Task: estimate the r²SCAN result for CoRhPt<sub>4</sub> (#67) (2 + 2 superlattice).
Answer: density 17.96 g/cm³, mean distance to the nearest neighbour 2.673 Å, lattice constant a 3.848 Å, lattice constant b 11.69 Å, lattice constant c 7.749 Å and mean distance from Rh to its 12 nearest neighbours 2.719 Å

Task: estimate the r²SCAN result for CrMoP2 (P-3m1) (3 + 3 superlattice).
Answer: density 6.527 g/cm³, mean distance to the nearest neighbour 2.371 Å, lattice constant a 3.167 Å, lattice constant c 18.44 Å, mean distance from Mo to its 6 nearest neighbours 2.448 Å and mean distance from Cr to its 6 nearest neighbours 2.331 Å

Task: estimate the HSE06+D3 result for SiGeSe<sub>2</sub>S<sub>2</sub> (#1) (1 + 1 superlattice).
Answer: density 3.314 g/cm³, mean distance to the nearest neighbour 2.195 Å, lattice constant a 6.116 Å, lattice constant b 6.564 Å, lattice constant c 8.269 Å and mean distance from S to its 2 nearest neighbours 2.182 Å

Task: estimate the HSE06+D3 result for BaSrAt4 (P-3m1) (2 + 2 superlattice).
Answer: density 5.567 g/cm³, mean distance to the nearest neighbour 3.459 Å, lattice constant a 5.002 Å, lattice constant c 29.32 Å, mean distance from Sr to its 6 nearest neighbours 3.409 Å and mean distance from Ba to its 6 nearest neighbours 3.509 Å

Q: What does r²SCAN give for MgPt<sub>2</sub>In (#123)?
A: The density is 13.30 g/cm³, the mean distance to the nearest neighbour is 2.816 Å, the lattice constant a is 4.189 Å, the lattice constant c is 3.766 Å and the mean distance from Pt to its 8 nearest neighbours is 2.816 Å.

Q: What does r²SCAN give for HfZrCSi (#6)?
A: The density is 8.291 g/cm³, the mean distance to the nearest neighbour is 2.301 Å, the lattice constant a is 4.989 Å, the lattice constant b is 3.354 Å, the lattice constant c is 7.506 Å and the β of the conventional cell is 98.88 °.

Task: estimate the r²SCAN result for Rh<sub>2</sub>PtTi<sub>2</sub>Al<sub>2</sub> (#160) (1 + 1 superlattice).
Answer: density 8.420 g/cm³, mean distance to the nearest neighbour 2.554 Å, lattice constant a 4.267 Å, lattice constant c 20.66 Å, mean distance from Al to its 11 nearest neighbours 2.783 Å and mean distance from Ti to its 11 nearest neighbours 2.786 Å

Task: estimate the GGA-PBEsol result for Li2Se2AsPS2 (Pm) (2 + 2 superlattice).
Answer: density 3.714 g/cm³, mean distance to the nearest neighbour 2.343 Å, lattice constant a 3.775 Å, lattice constant b 3.663 Å, lattice constant c 22.15 Å and β of the conventional cell 93.40 °

Q: What does GGA-PBEsol give for CrMoB<sub>3</sub> (#38) (1 + 1 superlattice)?
A: The density is 7.013 g/cm³, the mean distance to the nearest neighbour is 1.946 Å, the lattice constant a is 2.997 Å, the lattice constant b is 3.072 Å, the lattice constant c is 18.56 Å and the mean distance from Cr to its 7 nearest neighbours is 2.261 Å.

Task: estimate the r²SCAN result for LaAsTe (#62).
Answer: density 6.471 g/cm³, mean distance to the nearest neighbour 2.986 Å, lattice constant a 18.95 Å, lattice constant b 4.203 Å, lattice constant c 4.401 Å and mean distance from La to its 9 nearest neighbours 3.283 Å
When it is measured, a = 7.835, b = 4.172, c = 10.299 Å (153 K, diffraction, on the paper's own axes).

Task: estimate the r²SCAN result for Ir2GaGe (Pmc21) (1 + 1 superlattice).
Answer: density 14.55 g/cm³, mean distance to the nearest neighbour 2.508 Å, lattice constant a 3.051 Å, lattice constant b 6.687 Å, lattice constant c 5.892 Å and mean distance from Ga to its 10 nearest neighbours 2.701 Å

Task: estimate the r²SCAN result for LiNaNb<sub>2</sub>Se<sub>6</sub> (#38).
Answer: density 3.328 g/cm³, mean distance to the nearest neighbour 2.471 Å, lattice constant a 8.078 Å, lattice constant b 7.375 Å, lattice constant c 11.55 Å and mean distance from Nb to its 4 nearest neighbours 2.414 Å

Q: What does GGA-PBEsol give for MnCdSe<sub>2</sub> (#187) (2 + 2 superlattice) (remark: not the ground state)?
A: The density is 6.531 g/cm³, the mean distance to the nearest neighbour is 2.717 Å, the lattice constant a is 3.869 Å, the lattice constant c is 12.76 Å, the mean distance from Cd to its 6 nearest neighbours is 2.818 Å and the mean distance from Mn to its 6 nearest neighbours is 2.675 Å.

Task: estimate the r²SCAN result for Ag<sub>2</sub>AsPSe<sub>2</sub> (#11) (1 + 1 superlattice).
Answer: density 5.519 g/cm³, mean distance to the nearest neighbour 2.367 Å, lattice constant a 6.076 Å, lattice constant b 3.805 Å, lattice constant c 12.49 Å and β of the conventional cell 91.71 °

Task: estimate the r²SCAN result for TiCu4GeS6 (Cm, monoclinic).
Answer: density 4.266 g/cm³, mean distance to the nearest neighbour 2.256 Å, lattice constant a 6.494 Å, lattice constant b 11.04 Å, lattice constant c 6.475 Å and β of the conventional cell 108.1 °

Task: estimate the HSE result for chalcopyrite zinc germanium arsenide.
Answer: density 5.261 g/cm³, mean distance to the nearest neighbour 2.446 Å, lattice constant a 5.695 Å, lattice constant c 11.21 Å and mean distance from Ge to its 4 nearest neighbours 2.439 Å
In the lab, it shows a density of 5.32 g/cm³ (chalcopyrite) and a = 5.672, c = 11.153 Å (chalcopyrite, 298 K).

Task: estimate the r²SCAN result for Ba<sub>2</sub>TaNbO<sub>6</sub> (#123) (1 + 1 superlattice).
Answer: density 7.764 g/cm³, mean distance to the nearest neighbour 2.206 Å, lattice constant a 5.800 Å, lattice constant c 4.098 Å, mean distance from Nb to its 6 nearest neighbours 2.068 Å and mean distance from Ta to its 6 nearest neighbours 2.032 Å

Q: What does r²SCAN give for In<sub>4</sub>HgSeTeS (#6) (2 + 2 superlattice)?
A: The density is 6.988 g/cm³, the mean distance to the nearest neighbour is 2.860 Å, the lattice constant a is 7.393 Å, the lattice constant b is 4.113 Å, the lattice constant c is 14.24 Å and the β of the conventional cell is 99.46 °.

Task: estimate the HSE result for CdAt2 (I-42d).
Answer: density 6.027 g/cm³, mean distance to the nearest neighbour 2.905 Å, lattice constant a 6.851 Å, lattice constant c 12.50 Å and mean distance from Cd to its 4 nearest neighbours 2.905 Å

Q: What does GGA-PBEsol give for fct CoPt?
A: The density is 16.34 g/cm³, the mean distance to the nearest neighbour is 2.623 Å, the lattice constant a is 2.654 Å, the lattice constant c is 3.665 Å and the mean distance from Co to its 12 nearest neighbours is 2.634 Å.
In experiments on it, a = 2.691, c = 3.684 Å (diffraction). In experiments on CoPt (phase not stated), the density is 15.7 g/cm³ (X-ray density).

Q: What does r²SCAN give for RhSiS (#14)?
A: The density is 5.795 g/cm³, the mean distance to the nearest neighbour is 2.298 Å, the lattice constant a is 5.786 Å, the lattice constant b is 5.865 Å, the lattice constant c is 5.849 Å and the β of the conventional cell is 109.7 °.

Task: estimate the r²SCAN result for PdAg2Au2 (Pmmm) (1 + 1 superlattice).
Answer: density 14.14 g/cm³, mean distance to the nearest neighbour 2.811 Å, lattice constant a 2.887 Å, lattice constant b 4.094 Å, lattice constant c 14.23 Å and mean distance from Au to its 12 nearest neighbours 2.880 Å

Task: estimate the GGA-PBEsol result for ScInSe2 (R3m).
Answer: density 5.427 g/cm³, mean distance to the nearest neighbour 2.814 Å, lattice constant a 3.827 Å, lattice constant c 22.99 Å and mean distance from Se to its 3 nearest neighbours 2.697 Å

Task: estimate the r²SCAN result for ordered In<sub>0.5</sub>Ga<sub>0.5</sub>As (#156) (3 + 3 superlattice).
Answer: density 5.420 g/cm³, mean distance to the nearest neighbour 2.523 Å, lattice constant a 4.150 Å, lattice constant c 20.61 Å, mean distance from In to its 4 nearest neighbours 2.602 Å and mean distance from Ga to its 4 nearest neighbours 2.507 Å

Q: What does r²SCAN give for CdPbAs<sub>2</sub> (#122)?
A: The density is 6.494 g/cm³, the mean distance to the nearest neighbour is 2.676 Å, the lattice constant a is 6.221 Å, the lattice constant c is 12.41 Å and the mean distance from As to its 4 nearest neighbours is 2.692 Å.

Q: What does r²SCAN give for Ba<sub>2</sub>SbSnAs (#11)?
A: The density is 5.000 g/cm³, the mean distance to the nearest neighbour is 2.938 Å, the lattice constant b is 4.668 Å, the β of the conventional cell is 108.2 ° and the mean distance from As to its nearest neighbour is 2.683 Å.

Task: estimate the r²SCAN result for Y<sub>2</sub>Ni<sub>2</sub>Au (#65).
Answer: density 8.583 g/cm³, mean distance to the nearest neighbour 2.605 Å, lattice constant a 3.802 Å, lattice constant b 13.59 Å, lattice constant c 3.685 Å and mean distance from Y to its 10 nearest neighbours 2.990 Å

Task: estimate the r2SCAN+D3(BJ) result for niobium diselenide (NbSe<sub>2</sub>) (#160).
Answer: density 6.384 g/cm³, mean distance to the nearest neighbour 2.596 Å, lattice constant a 3.471 Å, lattice constant c 37.52 Å and mean distance from Nb to its 6 nearest neighbours 2.596 Å
In experiments on NbSe2 (hexagonal, P63/mmc), the density is 6.3 g/cm³ (298 K).

Q: What does r²SCAN give for the Ti-Co-Rh-Cu compound Ti2CoRhCu2 (C2/m) (2/2 superlattice)?
A: The density is 8.140 g/cm³, the mean distance to the nearest neighbour is 2.500 Å, the lattice constant a is 12.68 Å, the lattice constant b is 3.128 Å, the lattice constant c is 7.913 Å and the β of the conventional cell is 90.04 °.

Q: What does HSE give for BaSrLa2N2O2 (R3m) (1 + 1 superlattice)?
A: The density is 6.192 g/cm³, the mean distance to the nearest neighbour is 2.572 Å, the lattice constant a is 3.749 Å, the lattice constant c is 37.19 Å, the mean distance from Ba to its 6 nearest neighbours is 2.817 Å and the mean distance from Sr to its 6 nearest neighbours is 2.700 Å.

Q: What does r²SCAN give for Co<sub>2</sub>Cu<sub>3</sub>Pd<sub>3</sub> (#59) (2 + 2 superlattice)?
A: The density is 10.10 g/cm³, the mean distance to the nearest neighbour is 2.521 Å, the lattice constant a is 3.827 Å, the lattice constant b is 7.660 Å, the lattice constant c is 7.042 Å and the mean distance from Cu to its 12 nearest neighbours is 2.597 Å.

Q: What does HSE give for Mg<sub>2</sub>Zn<sub>2</sub>SSe<sub>3</sub> (#8)?
A: The density is 3.913 g/cm³, the mean distance to the nearest neighbour is 2.437 Å, the lattice constant a is 15.01 Å, the lattice constant b is 4.072 Å, the lattice constant c is 7.050 Å and the β of the conventional cell is 118.0 °.